First-principles data

compound; symmetry; system; experimental value; theory; remark; result
cubic yttrium(III) oxide; Ia3̄; -; C44 = 67 GPa (cubic, single crystal, 298 K); BEEF-vdW; -; "single-crystal elastic constant C33 203 GPa; single-crystal elastic constant C44 67.3 GPa; single-crystal elastic constant C66 67.3 GPa"
orthorhombic perovskite lanthanum gallium oxide; -; -; band gap = 4.4 eV (orthorhombic perovskite); GGA-PBE; -; theoretical direct gap E_g^dir 3.44 eV
diruthenium trisilicide; Pbcn; -; -; RPBE; -; formation energy per atom -0.59 eV atom⁻¹
K₂PdSe₁₀; Pbam; -; -; RPBE; it relaxed far from the starting structure; "a 9.734 angstrom; lattice parameter b 18.388 angstrom; cell length c 11.707 angstrom"
CrAs; Pnma; -; -; vdW-DF3-opt2; -; formation energy per atom -0.19 eV atom⁻¹
Bi₄GeTe₇; P3̄m1; -; band gap = 0.21 eV (electrical resistivity); r²SCAN+D4; -; theoretical direct gap E_g^dir 0.86 eV
Cs₂In₂(Te₄O₁₀)(TeO₃)₂; P1̄; using the r²SCAN-relaxed structure; -; evGW0; -; theoretical VBM–CBM gap 5.48 eV
spinel disodium tungstate; -; -; volume = 13.59 Å³/atom (298 K, diffraction); PET-OMATPES (a learned potential that was trained on r²SCAN), at its own relaxed structure and not DFT's; -; mean atomic volume 13.4 Å3/atom